{"compound": "orthorhombic antiperovskite Ca3SiO", "space_group": "Pnma", "system": "under 1.5 GPa", "method": "PBEsol", "calculated band gap Eg [eV]": 0.00, "measured": "Ca3SiO (Pnma) at ambient pressure: band gap = 0.87 eV (powder, diffuse reflectance)"}
{"compound": "Co8Fe4AlSi3", "space_group": "Pm-3m", "method": "TASK", "net spin moment [μB/atom]": 1.44}
{"compound": "Nb4W2Ta3", "space_group": "P-3m1", "method": "LDA (VWN)", "calculated band gap Eg [eV]": 0.00}
{"compound": "tetragonal Pt2NbLi", "space_group": "P4/mmm", "system": "-1% biaxial strain parallel to (001)", "method": "WC", "N(E) within ~0.2 eV of EF [states/eV per atom]": 0.614}
{"compound": "rhombohedral CrB3", "space_group": "R-3m", "method": "SevenNet-l3i5 (machine-learned potential)", "V/N [Å³/atom]": 7.5}
{"compound": "gamma-brass In4Cu9", "method": "MN12-SX", "N(E) within ~0.4 eV of EF [states/eV per atom]": 0.148}
{"compound": "C4H6", "space_group": "C2/m", "system": "-2.25% biaxial strain in the (001) plane, other dimensions held", "method": "SCC-DFTB+LJ (tight binding)", "remark": "doubtful", "electron effective mass [m0]": 3.71}
{"compound": "triclinic Ga3AlPAs2Sb", "space_group": "P1", "method": "HSE06", "unit-cell edge length a [angstrom]": 5.742, "unit cell dimension b [angstrom]": 5.742, "c lattice constant [angstrom]": 7.027, "volumetric mass density [g/cm^3]": 4.729, "average nearest-neighbor distance [angstrom]": 2.443}